Simulation summary

DFT (r2SCAN) gives Sc₂Hf₅ZrN₈ (space group I4/mmm) (under biaxial strain of -3% in the (110) plane) a volume of 11 A^3/atom.

DFT (r2SCAN) predicts that VZnHgGa (space group I4/mmm) has a volume of 16 A^3/atom.

rMS-RPBEl gives PdSe2 (space group Pnnm) a volume of 21 A^3/atom. In the lab, PdSe2 (Pbca) shows a volume of 21.20 Å³/atom (diffraction).

DFT (r2SCAN) predicts that LaAg2Al2 (space group I4/mmm) has a volume of 21 A^3/atom.

MACE-MPA-0 (machine-learned potential) gives CaAuGa (space group Pnma) a volume of 22 A^3/atom. In experiments on CaAuGa (Pnma), the volume is 21.31 Å³/atom (diffraction).

DFT-PBEsol predicts that Mg₂Y₂Rh₄SnSi₃ (space group P1) has a volume of 17 A^3/atom.

hybrid DFT (HSE06) gives W2Mo2NbCrC6 (space group Cm) (-2.4% biaxial strain in the (001) plane) a volume of 10 A^3/atom.

r²SCAN-L predicts that InAl₃P₄ (space group I4/mmm) has a volume of 17 A^3/atom.

PET-OMAD-S+D3(BJ) (machine-learned potential) gives K₂LiGaF₆ (space group Fm3̄m) (P = 2.5 GPa) a volume of 12 A^3/atom.

DFT (LDA) predicts that chalcopyrite CuGaS₂ has a volume of 18 A^3/atom. Experimentally, it has a volume of 18.72 Å³/atom (diffraction).

DFT-PBEsol gives BaAg2GeSSe3 (space group Cm) a volume of 25 A^3/atom.

SevenNet-l3i5 (machine-learned potential) predicts that Y2PdZn (space group P4/mmm) has a volume of 22 A^3/atom.

hybrid DFT (HSE06) predicts that La₂Cu₂O₅ (space group Pbam) (under biaxial strain of -1.6% in the (100) plane) has a volume of 12 A^3/atom. In experiments on unstrained La2Cu2O5 (Pbam), the volume is 12.53 Å³/atom (diffraction).

WC predicts that TiVN₂ (space group C2/m) (under uniaxial strain of +1.5% in the [001] direction) has a volume of 9 A^3/atom.

MACE-MPA-0 (machine-learned potential) predicts that TcPdO₄ (space group P2₁/c) (under biaxial strain of +3% in the (001) plane) has a volume of 12 A^3/atom.

hybrid DFT (HSE06) predicts that Y3Mn3Zn2N2 (space group R-3m) has a volume of 18 A^3/atom.

SevenNet-0 (machine-learned potential) gives Pt₅Ni₇ (space group Cm) a volume of 13 A^3/atom.

DFT (r2SCAN) predicts that α′-CoFe (under uniaxial strain of +1.6% in the [001] direction) has a volume of 11 A^3/atom. In experiments on unstrained CoFe (Pm-3m), the volume is 11.66 Å³/atom (diffraction).

rev-vdW-DF2 gives HfNbSe₂Te₂ (space group C2/m) (under biaxial strain of -0.5% in the (100) plane) a volume of 25 A^3/atom.

r²SCAN+D3(BJ) predicts that AgF2 (space group Immm) (+3% biaxial strain in the (010) plane) has a volume of 14 A^3/atom. As measured, unstrained AgF2 (Pbca) has a volume of 13.80 Å³/atom (diffraction).

DFT (r2SCAN) gives BaSr₂Ti₃O₉ (space group P3̄m1) (under biaxial strain of +2.4% in the (0001) plane) a volume of 13 A^3/atom.

DFT-PBEsol predicts that FePd₃Pt₅ (space group Imm2) (FM) has a volume of 15 A^3/atom.

PET-OMat-S (machine-learned potential) predicts that RhIn₃ (space group P4₂/mnm) (P = 4 GPa) has a volume of 22 A^3/atom.

PET-MAD-S 1.6 (machine-learned potential) gives BeAg₂GeTe₄ (space group Ama2) a volume of 29 A^3/atom.